DFT results

Within a learned potential, at 300 K with vibrations, on a structure that the potential relaxed and DFT didn't, T′-La2CuO4 [I4/mmm] is found to have a MLIP atomic volume at room temperature with phonon contributions of 14.32 Å3/atom. When La2CuO4 (Cmce) is measured, the volume is 13.58 Å³/atom (diffraction).
Within a learned potential, at 300 K with vibrations, on a structure that the potential relaxed and DFT didn't, SrZr4N5 [C2/m] is found to have a MLIP atomic volume at room temperature with phonon contributions of 12.85 Å3/atom.
Within a learned potential, at 300 K with vibrations, on a structure that the potential relaxed and DFT didn't, Cd9Te7Se2 [P-4m2, tetragonal] is found to have a MLIP atomic volume at room temperature with phonon contributions of 32.76 Å3/atom.